First-principles data

Al3Zr2C4 (P63/mmc, hexagonal) | r2SCAN | volume: 12.0 Å³ per atom
Al4Sb3As (P-43m, cubic) | r²SCAN+rVV10 | formation energy: -0.30 eV per atom
Rh2HgS4 (Fd-3m, cubic) | HSE06 | calculated band gap: 1.69 eV
La2MgGeO6 (P21/c), (010) surface | r2SCAN | surface energy: 1.36 J/m²
Ga2MgGeN4 (I-42m, tetragonal) | DD-r²SCANH with spin-orbit coupling | excess of the least direct gap over the band gap by DD-r2SCANH: 0.00 eV
SnMg2SiAs4 (I-4, tetragonal), (114) facet | r²SCAN+rVV10 | surface energy: 0.84 J/m²
Ag2HgSnTeSe3 (Cm) | r²SCAN+rVV10 | volume: 28.9 Å³ per atom
chalcopyrite GaCuS2, (110) facet, against: water | r²SCAN+rVV10 | semilocal ionisation energy: 5.36 eV | semilocal electron affinity: 4.08 eV
Ni5Co2Li (P4/mmm, tetragonal) | r2SCAN | shear modulus: 86 GPa | Young's modulus: 222 GPa
Te17Se12 (P1), (-111) surface | r²SCAN+rVV10 (remark: may be polar) | surface energy: 0.25 J/m²
Al4Ga2O9 (P-3c1, trigonal) | r2SCAN | net magnetic moment: 0.00 μB per atom
Mg12Sr (I4/mmm, tetragonal) | r2SCAN | formation energy: -0.03 eV per atom
RhCr5 (P4/mmm, tetragonal), neutral V(Cr) defect, Cr-rich | r2SCAN | formation energy: 1.54 eV
AuGeTe (Pmn21) | r2SCAN | shear modulus: 12 GPa | Young's modulus: 31 GPa
PdNa2P2O7 (C2/c, monoclinic) | r²SCAN+rVV10 | net magnetic moment: 0.00 μB per atom
AlPb7Li8K8F48 (C2, monoclinic) | PBE0 | formation energy: -2.56 eV per atom
V2Nb4Si5 (Ibam, orthorhombic), (121) facet | r2SCAN | surface energy: 2.38 J/m²
moncheite (PtTe2) | r²SCAN+rVV10 | calculated band gap: 0.00 eV [expt.: PtTe2 (1T monolayer, P-3m1): band gap = 0.51 eV (monolayer, film, scanning tunneling spectroscopy)]
Cu12Ga3Ge (Pmm2), (010) surface, slab: large | the study of adsorption in BEEF-vdW (on RPBE's structures) | spread of the adsorption energy of COOH over BEEF-vdW's ensemble: 0.20 eV | spread of the adsorption energy of HCOO over BEEF-vdW's ensemble: 0.25 eV | spread of the adsorption energy of COOH less that of HCOO over BEEF-vdW's ensemble: 0.16 eV
hcp Gd (P63/mmc, hexagonal), (0001) facet, slab: large | r2SCAN | adsorption energy of H by r2SCAN: -1.03 eV | adsorption energy of N by r2SCAN: -2.91 eV | adsorption energy of H less that of N by r2SCAN: 1.877 eV
LiCN (Pnma, orthorhombic) | r2SCAN | density: 1.04 g/cm³ | energy above competing phases: 308 meV/atom | cohesive energy: 4.99 eV/atom [expt.: density = 1.075 g/cm³ (298 K)]
Sb8Te3 (R-3m, rhombohedral) | r²SCAN+rVV10 | shear modulus: 24 GPa | Young's modulus: 58 GPa
CsCl-type BeCo, (100) facet | RPBE | adsorption energy of H by RPBE: -0.38 eV | adsorption energy of OH by RPBE: -0.88 eV | adsorption energy of H less that of OH by RPBE: 0.50 eV
HfPbS3 (Pnma, orthorhombic), (101) facet | r²SCAN+rVV10 | surface energy: 0.42 J/m²